First-principles data

tetragonal LiCd2GaSe4 in I-4 by HISS => calculated largest eigenvalue gap in the neighborhood of the Fermi level 2.670 eV, calculated E_LUMO − E_HOMO 2.670 eV
tetragonal WRhPt14 in P4/mmm, point defect Rh_{Pt}× (site 5 of 5), 32-atom cell by GAM => electronic density of states near the Fermi level (within about 0.4 eV) 1.298 states/eV per atom
monoclinic W3MoSe4Te4 in Pm, point defect Br_{Te} (site 3 of 4), 25% Br by r2SCAN+D3(BJ) => electronic density of states near the Fermi level (within about 0.4 eV) 0.247 states/eV per atom
Pd2Pt in P-1 by DFT (r2SCAN) => electronic density of states near the Fermi level (within about 0.4 eV) 1.608 states/eV per atom
rhombohedral SrRu2IrGa4 in R-3m, point defect Ru_{Sr}×, 32-atom cell, from the pure elements by DFT (r2SCAN) => energy of formation 3.85 eV
orthorhombic Y2Pt3CuGa4 in C222, point defect Hf_{Y}, 1 in 6 by hybrid DFT (HSE06) (remark: doubtful: the cells may differ in a second way, such as a distortion that only some of them made, so their differences needn't come from the stated change) => electronic density of states near the Fermi level (within about 0.4 eV) 0.403 states/eV per atom
anticotunnite Li2O, (010) surface plane, 4.6 Å film by HSE12s => calculated minimum direct band gap 3.789 eV
tetragonal YBiV2O8 in I-4m2 by M06-2X => calculated largest eigenvalue gap in the neighborhood of the Fermi level 7.328 eV, calculated E_LUMO − E_HOMO 7.328 eV; vs measured: Bi0.5Y0.5VO4 (alloy, I41/amd): band gap = 2.7 eV (diffuse reflectance onset)
tetragonal Ca2Ni3CuGa4 in P-4m2 by DFT (r2SCAN) => electronic density of states near the Fermi level (within about 0.4 eV) 0.533 states/eV per atom
FeZn2 in I41/amd, (001) surface, 10.9 Å film by hybrid DFT (HSE06) => electronic density of states near the Fermi level (within about 0.2 eV) 0.256 states/eV per atom, spin polarization near the Fermi level 8.21 %, largest atomic spin magnetic moment 2.987 μ_B
Sr2Mn2SnO8 in C2/m, (110) surface, 10.4 Å film by DFT (r2SCAN) => calculated band gap 1.32 eV
tetragonal Sc2O in I41/amd, (110) surface plane, 10.8 Å film by r2SCAN+D3(BJ)-ATM => γ_surf 1.95 J/m^2
tetragonal La12Y3In in P4/mmm, point defect La_{Y}× (site 1 of 2), 32-atom cell by DFT (r2SCAN) => mean radial shift ⟨Δr⟩ of the defect's first neighbours (negative if inward) 0.004 angstrom, largest displacement magnitude among host-lattice atoms 0.018 angstrom
Mg2SeTe in P3m1, (11-20) surface, 8.8 Å film by DFT (PBEsol) => ionization energy 6.00 eV
monoclinic ordered Ge0.4375Si0.5625 in Cm, point defect P_{Si} (site 9 of 9), 1 in 27 by DFT (r2SCAN) (remark: doubtful: the k-mesh, or the interpolation on it, may be too coarse) => unit-cell edge length a 12.96 angstrom, length of lattice vector b 3.927 angstrom, cell length c 13.49 angstrom
monoclinic Ca2W2N5 in C2/m, (001) surface plane, 11.4 Å film by DFT (r2SCAN) => γ_surf 0.82 J/m^2